Computed values

1. CoMnS3 in P21/m: PBEsol+SOC calculated band gap 0.00 eV
2. ordered Hf$_2$In$_{0.5}$Ga$_{0.5}$ in Cmmm, No. 65, uniaxial strain ∥ [010]: +2.4%, transverse dimensions constant: rSCAN calculated band gap 0.00 eV
3. titanium niobium carbide (Ti$_3$Nb$_3$C$_4$) in P3m1, No. 156, at the lattice parameters of Ti$_3$Cr$_3$C$_4$: HSE06 calculated band gap 0.00 eV
4. Fe$_2$Co$_3$Pd$_2$ intermetallic in C2/m, No. 12: r²SCAN calculated band gap 0.00 eV
5. Cd$_3$S$_2$Te in P6$_3$mc, No. 186: HSE06 calculated band gap 0.84 eV
6. strontium indium oxide (SrIn$_2$O$_4$) in R$\bar{3}$m, No. 166, at the lattice parameters of SrBi$_2$O$_4$: r2SCAN+D3(BJ) calculated band gap 1.00 eV [experiment: unstrained SrIn2O4 (orthorhombic, Pnma): band gap = 3.8 eV (powder, UV-vis diffuse reflectance)]
7. MoOBr$_4$ in I4, No. 79: HSE06 calculated band gap 1.23 eV
8. CS$_2$ in Pnma, No. 62: LDA calculated band gap 2.25 eV
9. V$_6$WFe intermetallic in Amm2, No. 38, biaxially strained by +1% in the (001) plane, cell otherwise fixed: r2SCAN+rVV10 calculated band gap 0.00 eV
10. ordered Mg$_{0.4}$Cd$_{0.4}$Zn$_{0.2}$S in Cm, No. 8: HSE06 calculated band gap 3.16 eV
11. alpha-B in R$\bar{3}$m, No. 166, biaxially strained by +2.4% in the (11$\bar{2}$0) plane: PBEsol calculated band gap 1.20 eV [experiment: unstrained B (phase not stated): band gap = 1.5 eV (approximate)]
12. barium indium oxide (Ba$_3$In$_2$O$_6$) in I4/mmm, No. 139: PBEsol calculated band gap 0.95 eV [experiment: band gap = 2.8 eV (tetragonal, powder)]